Computed values

TiNbN2 (space group #187), under uniaxial strain of +3% in the [0001] direction, other dimensions fixed | DFT-PBEsol | electronic DOS in a window of about ±0.2 eV centered on the Fermi energy: 0.439 states/eV per atom | average Fermi velocity: 3.629 10⁵ m/s | E(ε) − E(0): 17.26 meV atom⁻¹ | uniaxial stress σ (positive in tension): 18.52 GPa
PbSi4C5 (space group #160) | GFN1-xTB (tight binding) | bulk modulus B0: 180 GPa
Pb4C3Ge (space group Amm2), -2% biaxial strain in the (010) plane | BLYP | electronic DOS in a window of about ±0.2 eV centered on the Fermi energy: 0.264 states/eV per atom | E(ε) − E(0): 6.185 meV atom⁻¹ | average in-plane stress (σxx + σyy)/2 (tensile > 0): -2.023 GPa
Ba2ZrPbO6 (space group #123) | HSEsol | calculated minimum direct energy gap: 1.783 eV
Al2Ni (space group #164) | DFT-PBEsol | volume per atom: 13.5 Å^3/atom
Sr4Pb3 (space group #220) | DFT-HSE06 | calculated electronic band gap: 0.00 eV
MoRu (space group #123) | PET-OMat-S (machine-learned potential) | volume per atom: 14.8 Å^3/atom
InGa3B2Sb6 (space group #156) | PET-OMAD-S (machine-learned potential) | Hill-averaged shear modulus GH: 27.99 GPa | VRH-averaged elastic modulus E: 72.11 GPa | elastic stiffness c11: 89.18 GPa | elastic stiffness c12: 37.11 GPa | elastic stiffness c13: 32.98 GPa | elastic stiffness c33: 131.5 GPa
ZrTa7C8 (space group I4/mmm), +2.4% biaxial strain in the (001) plane | MACE-MPA-0 (machine-learned potential) | volume per atom: 11.8 Å^3/atom
Zn4ZrSb2As2 (space group #123), -3% (001) biaxial strain | DFT-PBE | volume per atom: 22.0 Å^3/atom
gray elemental selenium, under uniaxial strain of +2% in the [11-20] direction, other dimensions fixed | DFT (LDA) (remark: doubtful: it relaxed to a cell whose proportions differ from the given one's by over 8%) | electron effective mass m*: 0.06 m_e
PtReS3Se (space group P3m1) | PBE+D3(BJ) | calculated electronic band gap: 0.00 eV
AlGa3N2Sb2 (space group #8), pressurized to 4.5 GPa | DFT-PBEsol | electronic DOS in a window of about ±0.2 eV centered on the Fermi energy: 0.212 states/eV per atom
Ta2CS (space group #166) | PET-OMAD-S (machine-learned potential) (remark: without LO-TO splitting) | highest-frequency Γ mode without LO–TO splitting: 694 cm-1
Mg7PbSe6Te2 (space group Amm2) | DFT-r2SCAN | electron effective mass m*: 0.60 m_e
Mg5ZnO6 (space group #157), pressurized to 10 GPa | DFT-PBEsol | static εr: 7.0
AgBaGaF6 (space group #149) | DFT-PBE | ΔHf: -2.69 eV per atom
Ga2InAl2N5 (space group #160) | MACE-MPA-0+D3(BJ) (machine-learned potential) | Hill-averaged shear modulus GH: 133.8 GPa | VRH-averaged elastic modulus E: 335.2 GPa | elastic stiffness c11: 425.7 GPa | elastic stiffness c12: 145.4 GPa | elastic stiffness c13: 101.7 GPa | elastic stiffness c33: 480.1 GPa
GaAl2PAs2 (space group P3m1) | DFT-r2SCAN | calculated electronic band gap: 1.66 eV
TiTaRuCu (space group #216), pressurized to 2 GPa | DFT-PBE | unit-cell edge length a: 6.217 Å | mass density: 10.88 g/cm³ | avg. NN distance rNN: 2.692 Å
W2IrPt (space group Pmm2) | DFT-r2SCAN | maximum first-shell bond length around iridium: 2.825 Å
PdSe2 (space group Pa-3), -1% uniaxial strain along [111] | DFT-PBEsol | electronic DOS in a window of about ±0.4 eV centered on the Fermi energy: 0.556 states/eV per atom | E(ε) − E(0): 0.440 meV atom⁻¹ | uniaxial stress σ (positive in tension): -0.737 GPa
BVO4 (space group #82), pressurized to 6 GPa | DFT-r2SCAN | unit-cell edge length a: 4.298 Å | c-axis length: 7.237 Å | mass density: 3.124 g/cm³ | avg. NN distance rNN: 1.501 Å | distance from vanadium to the closest atom in its first coordination shell: 1.706 Å | maximum first-shell bond length around vanadium: 1.706 Å
RbFeZrF7 (space group #63) | DFT-r2SCAN | net magnetization: 0.40 μB/atom
tungsten mononitride (WN) (space group #186) | DFT-PBEsol | volume per atom: 10.0 Å^3/atom [experiment: WN (P-6m2): volume = 10.23 Å³/atom (diffraction)]
PdAuAg6 (space group #123), [001] axis strained uniaxially by -1% | DFT-r2SCAN | avg. transverse strain εT: 0.451 %
antifluorite dimagnesium plumbide, pressurized to 1.5 GPa | DFT-PBEsol | volume per atom: 25.7 Å^3/atom [experiment: Mg2Pb (Fm-3m) at ambient pressure: volume = 26.38 Å³/atom (293 K, diffraction)]
BaMn2Sb2 (space group #139), [110] axis strained uniaxially by -1.2% | DFT-PBE (remark: not the ground state) | net magnetization: 1.47 μB/atom
Mo2Se3Te (space group #156), -1% (0001) biaxial strain | GW (G0W0 from PBE) (remark: doubtful) | calculated minimum direct energy gap: 1.460 eV [experiment: Mo2Se3Te (alloy, P63/mmc): optical gap = 1.42 eV (1 layer, photoluminescence peak)]
SiGeN2O (space group #4) | DFT-PBEsol | volume per atom: 12.9 Å^3/atom
PbZn5S6 (space group P3m1), on the lattice of HgZn5S6 | DFT-PBEsol | calculated electronic band gap: 0.78 eV
Al2PSb (space group #160) | DFT (LDA) (remark: doubtful: the gap is so narrow that the bands may be inverted) | electron effective mass m*: 0.13 m_e